Computed values

At the DFT-r2SCAN level, Mg2ZnIn (space group Cmmm) (on the lattice of Mg2AuIn) shows a theoretical band gap Eg of 0.00 eV.
According to DFT-HSE06, defect stannite zinc indium selenide (space group I-42m) has a theoretical band gap Eg of 1.79 eV. As measured, ZnIn2Se4 (I-42m) has a band gap of 1.82 eV (film, 293 K, optical absorption).
At the B3PW91 level, monoclinic TiAg2BaF8 (space group P2/m) shows a theoretical band gap Eg of 3.89 eV.
At the DFT-r2SCAN level, Ti3Mo3SnGe (space group R3) shows a theoretical band gap Eg of 0.00 eV.
According to M06-SX, monoclinic nitrogen monosulfide (space group P21/c) (under an applied pressure of 3 GPa) (remark: doubtful: a label or description may not fit the structure that was computed) has a theoretical band gap Eg of 2.96 eV.
According to r2SCAN+SOC, orthorhombic ordered PbGe0.25Sn0.75 (space group Amm2) has a theoretical band gap Eg of 0.00 eV.
At the HISS+SOC level, antiperovskite SnSr3O shows a theoretical band gap Eg of 0.21 eV.
At the DD-RSH-CAM level, orthorhombic GaMg2PN4 (space group Pmn21) shows a theoretical band gap Eg of 4.97 eV.
According to DFT-PBEsol, tetragonal Pt3W2Nb (space group P4/mmm) has a theoretical band gap Eg of 0.00 eV.
According to DFT (LDA), hexagonal GaAgZr (space group P63/mmc) has a theoretical band gap Eg of 0.00 eV.
According to PBEsol+D3, orthorhombic trifluoroarsine (space group Pna21) (under an applied pressure of 4.5 GPa) has a theoretical band gap Eg of 4.39 eV.
At the DFT-HSE06 level, triclinic PtCaSe6 (space group P-1) (at the lattice parameters of BaPtSe6) shows a theoretical band gap Eg of 1.14 eV.
At the BEEF-vdW level, scheelite-type lutetium vanadate shows a theoretical band gap Eg of 2.48 eV. Experimentally, LuVO4 (I41/amd) has a band gap of 3.87 eV (luminescence excitation spectra).
According to DFT-HSE06, rhombohedral TlCdAs3O6 (space group R3) has a theoretical band gap Eg of 3.68 eV.
At the DFT-HSE06 level, cubic Pt7Co (space group Fm-3m) shows a theoretical band gap Eg of 0.00 eV.
According to DFT-PBEsol, rhombohedral ordered In1.5Ga0.5Se3 (space group R3) (at the lattice parameters of In3GaS6) (remark: doubtful: the gap is so narrow that the bands may be crossed or inverted) has a theoretical band gap Eg of 0.11 eV.
At the DFT-HSE06 level, hexagonal boron nitride (space group P-6m2) shows a theoretical band gap Eg of 5.64 eV. When it is measured, the optical gap is 6.04 eV (deep-UV cryogenic micro-photoluminescence of the exciton).
According to PBEsol+D3(BJ), K2HOCl (space group P21/m) (+2% uniaxial strain along [001]) has a theoretical band gap Eg of 3.77 eV.
At the PBEsol+DMFT level, HfRu4Pt (space group F-43m) shows a theoretical band gap Eg of 0.00 eV.
According to DFT-PBEsol, tetragonal SnInAu2Ba (space group I-4m2) has a theoretical band gap Eg of 0.00 eV.
At the DFT-HSE06 level, Mg4Ga2AsPN8 (space group Pm) shows a theoretical band gap Eg of 3.78 eV.
At the DFT-HSE06 level, rhombohedral ordered Cd0.4Hg0.6Te (space group R3m) shows a theoretical band gap Eg of 0.39 eV.
At the DFT-HSE06 level, trigonal K3HCl2 (space group P-3m1) (under uniaxial strain of -1.5% in the [11-20] direction) shows a theoretical band gap Eg of 4.67 eV.
At the DFT-HSE06 level, wurtzite zinc telluride (space group P63mc) (shear strain of +2.25% between the [1-100] and [11-20] directions) shows a theoretical band gap Eg of 2.13 eV. As measured, ZnTe (P63mc) has a band gap of 2.3 eV (nanostructure, micro-photoluminescence of single nanowires at room temperature).
At the DFT-HSE06 level, hexagonal Zr2CAs (space group P63/mmc) shows a theoretical band gap Eg of 0.00 eV.
According to DFT-r2SCAN, Mg4NiRh (space group Cmmm) (-3% biaxial strain in the (010) plane, other dimensions held) has a theoretical band gap Eg of 0.00 eV.
According to DFT-PBEsol, hexagonal BaAs (space group P-6m2) (at the lattice parameters of BaSb) (remark: doubtful: the gap is so narrow that the bands may be crossed or inverted) has a theoretical band gap Eg of 0.06 eV.
According to DFT-HSE06, trigonal SrH2CdO2Cl2 (space group P3m1) has a theoretical band gap Eg of 4.61 eV.
According to HISS, rhombohedral TiSiC2 (space group R3m) (+2% biaxial strain parallel to (0001), zero out-of-plane strain) has a theoretical band gap Eg of 2.10 eV.
At the DFT-r2SCAN level, trigonal Nb2TaN3 (space group P31m) shows a theoretical band gap Eg of 0.00 eV.
According to DFT-HSE06, tetragonal barium diselenide (space group I4/mcm) has a theoretical band gap Eg of 1.72 eV.
According to DFT-HSE06, Ba4Li3AgSb4 (space group Imm2) has a theoretical band gap Eg of 1.05 eV.